First-principles data

[HSE06 hybrid DFT] Bi2CdO4 (P2/c): calculated band gap = 2.23 eV
[r2SCAN+rVV10] Sc2CoAgSn2 (P3m1): largest atomic moment = 1.54 μB, magnetisation = 0.00 T, size of the spin polarisation at Fermi level = 0.00 %, lead of parallel spins over the best other order = -69 meV per magnetic atom
[r2SCAN meta-GGA] La3AlO6 (Cmc21): formation energy = -3.63 eV per atom
[RPBE] Hf5Al3C (P63/mcm), (10-10) surface (remark: on (10−10), with the saddle 0.24 eV below the gas): barrier to splitting gaseous H2O in RPBE = 0.00 eV
[r2SCAN meta-GGA] Y2B3C2 (Cmmm): elongation of the equilibrium shape = 1.5, flatness of the equilibrium shape = 1.137, share of the equilibrium shape on its main form of face = 68 %, mean surface energy of the equilibrium shape = 1.47 J/m², formation energy of a 5 nm particle = -0.452 eV per atom, sphericity of the equilibrium shape = 0.86
[r2SCAN meta-GGA] Cd2SnSiP4 (I-4): electronic permittivity by r2SCAN = 10.09
[r2SCAN meta-GGA] Ru4Ir3 (R-3m), (0001)-oriented surface: adsorption energy of O by r2SCAN = -0.61 eV, adsorption energy of CO by r2SCAN = -1.95 eV, adsorption energy of O less that of CO by r2SCAN = 1.343 eV
[r2SCAN meta-GGA] strontium tellurate (Pbcn): electronic permittivity by r2SCAN = 3.13
[derived from HSE06 and from a hydrogen-like model (on r2SCAN's band mass)] Ga3AlP4 (P-43m), Zn on Ga's site: distance of the dopant's acceptor level from the nearer band edge = 0.08 eV
[the study of a defect (r2SCAN, against HSE06's band edges)] Cu2HgGeSeS3 (Cm), W substituting for Cu: defect's formation energy in mid-gap, under the growth that favours it = 3.48 eV
[r2SCAN meta-GGA] W24Mo7Sn (Fm-3m): net magnetic moment = 0.00 μB per atom
[r2SCAN meta-GGA] Rh7Te10 (P-1): calculated band gap = 0.00 eV
[HSE06 hybrid DFT] Hg2GeTe4 (I-4): calculated band gap = 0.79 eV [observed: band gap = 0.4 eV (polycrystal, Goldsmid-Sharp estimate from the measured Seebeck maximum)]
[r2SCAN+D4] ordered CdSe0.5S0.5 (P3m1): bulk modulus = 57 GPa
[r2SCAN meta-GGA] CePdAl (P-62m): volume = 21.1 Å³ per atom
[r2SCAN+U] Sr11LaFe6Mo6O36 (P1): largest atomic moment = 3.94 μB, magnetisation = 0.14 T, lead of parallel spins over the best other order = -96 meV per magnetic atom
[DFT (PBEsol)] BaLaO (P4/nmm): largest atomic moment = 0.22 μB, magnetisation = 0.00 T, size of the spin polarisation at Fermi level = 0.00 %, lead of parallel spins over the best other order = -6 meV per magnetic atom
[B3LYP] HfSn15O32 (Fmmm): density = 6.90 g/cm³, energy above competing phases = 6 meV/atom
[r2SCAN meta-GGA] thallium pentaphosphide (Pmc21), (0 1 0)-oriented surface: ionization potential = 4.83 eV
[r2SCAN meta-GGA] Tl5BiTe4 (C2/m): energy of the cheapest swap of two unlike atoms = 0.60 eV
[r2SCAN+rVV10] Ti5Pd (P4/mmm): net magnetic moment = 0.00 μB per atom
[r2SCAN+rVV10] Eu2Zn2P3 (C2/m), (0 0 1)-oriented surface: work function = 2.76 eV
[r2SCAN meta-GGA] Nd2O2(O2) (C2/m): depth of the self-trapped hole's level = 2.05 eV, hole self-trapping energy = 0.879 eV
[r2SCAN meta-GGA] Heusler Co2VGa, (1 1 1)-oriented surface: surface energy = 2.81 J/m²